Calculations on Cu3Au-type CrPt3(221) with DFT-r2SCAN yield an E_vac − E_F of 4.94 eV.
Experimentally, SiO2 (P3121) has a bulk modulus of 38.3 GPa (single crystal, Hill average of measured single-crystal constants). Calculations on alpha-quartz SiO2 [#152] with DFT-r2SCAN yield a bulk elastic modulus of 38 GPa.
Calculations on Pt3Se2 [#65] with r2SCAN+rVV10 yield a magnetization M of 0.00 μB/atom.
When Sn (grey tin, Fd-3m) is measured, the formation enthalpy is -2.09 kJ/mol (298 K, relative to white tin). With r2SCAN+rVV10, we obtain for beta-Sn [#141] a formation enthalpy of 0.07 eV atom⁻¹.
Calculations on Sr2SnC3 [#55] with r2SCAN+rVV10 yield a mean atomic volume of 20.9 Å³/atom.
With r2SCAN+rVV10, we obtain for La2AlWN5 [#46] a magnetization M of 0.00 μB/atom.
With r2SCAN+rVV10, we obtain for MnNi2Bi [#123] a volumetric mass density of 10.75 g cm⁻³, a ΔE vs. competing phases of 284 meV/atom, a cohesive energy of 3.85 eV atom⁻¹ and a DOS(E_F) of 0.71 per eV per atom.
With DFT-r2SCAN, we obtain for ZrWO4 [C2/m] a formation enthalpy of -2.78 eV atom⁻¹.
Calculations on the (101) surface of FeO(O2) [Imma] with DFT-r2SCAN yield an E_vac − E_F of 6.45 eV.
Calculations on Fe2O(AsO4) [#12] with r2SCAN+U yield an E(lowest non-altermagnetic order) − E(lowest altermagnetic order) of -18.9 meV per magnetic atom.
Calculations on Ag3GaSiO5 [#2] with DFT-r2SCAN yield a formation enthalpy of -1.48 eV atom⁻¹.
With DFT-r2SCAN, we obtain for LiVF3 [#182] a magnetization M of 0.00 μB/atom.
Experimentally, Bi2S3 (Pnma) has a formation enthalpy of -143 kJ/mol (298 K). With r2SCAN+rVV10, we obtain for Bi2S3 [P21/m] a formation enthalpy of -0.43 eV atom⁻¹.
With DFT-r2SCAN, we obtain for Sc2HfSi [P63/mmc] a volumetric mass density of 6.02 g cm⁻³, a ΔE vs. competing phases of 324 meV/atom, a cohesive energy of 5.01 eV atom⁻¹ and a DOS(E_F) of 0.54 per eV per atom.
Calculations on TaMn [#166] with r2SCAN+DMFT at 600 K with a fixed double counting, paramagnetic yield a DMFT gap in the paramagnetic phase of 0.0 eV, a largest equal-time local moment ⟨m_z²⟩^(1/2) from dynamical mean-field theory (DMFT) of 2.14 μB and a largest persistent on-site moment along one axis in the paramagnetic DMFT solution of 0.74 μB.
Calculations on Ga8BiAs6N [#216] with DFT-r2SCAN yield a modulus of elasticity in shear of 36 GPa and an elastic modulus of 93 GPa.
Calculations on Co15Ni2Pd [#189] with DFT-r2SCAN yield a magnetization M of 1.59 μB/atom.
With r2SCAN+U+rVV10, we obtain for Cs2MnI4 [#11] a formation enthalpy of -1.41 eV atom⁻¹.
With DFT-r2SCAN, we obtain for MnCoP2 [Pmn21] a calculated VBM–CBM gap of 0.00 eV.
With DFT-r2SCAN, we obtain for Zr2Ge3 [C2221] a magnetization M of 0.00 μB/atom.
With DFT-r2SCAN, we obtain for CdCN2 [#166] a bulk elastic modulus of 99 GPa.
With r2SCAN+U, we obtain for MnSi2B2O8 [#150] (remark: the magnetic order is undecided) a magnetization M of 0.00 μB/atom.
With DFT-r2SCAN, we obtain for Mg3Mn2N4 [#86] a formation enthalpy of -0.78 eV atom⁻¹.
Calculations on NbFe2(311) [#227] with r2SCAN+rVV10 yield a surface energy per unit area of 2.98 J/m2.
With DFT-HSE06, we obtain for W11O4N16 [Cm] a calculated E_g^dir of 0.93 eV, a volumetric mass density of 12.06 g cm⁻³ and a ΔE vs. competing phases of 60 meV/atom.
Experiment gives TiGe2 (Fddd) a volume of 15.97 Å³/atom (diffraction). Calculations on TiSi2-type TiGe2 (spin polarisation off) with DFT-r2SCAN yield a mean atomic volume of 15.8 Å³/atom.
Calculations on Mg4ScPS4 [I4/m] with DFT-r2SCAN yield a magnetization M of 0.00 μB/atom.
With DFT-r2SCAN, we obtain for MnGaN2 [#122] (remark: the magnetic order is undecided) a magnetization M of 0.00 μB/atom.
With r2SCAN+rVV10, we obtain for AuSbS3 [#47] a volumetric mass density of 5.83 g cm⁻³, a ΔE vs. competing phases of 214 meV/atom, a cohesive energy of 3.15 eV atom⁻¹ and a DOS(E_F) of 0.36 per eV per atom.
With DFT-r2SCAN, we obtain for CoTe2 [#205] a bulk elastic modulus of 71 GPa.
With RPBE, we obtain for Ti2NiB3 [#63] (compare: mixture) a GGA-RPBE atomic volume of 9.76 Å³/atom and a RPBE formation energy of -0.866 eV atom⁻¹.
Calculations on Fe5Si2B [#140] with DFT-r2SCAN yield a calculated VBM–CBM gap of 0.00 eV.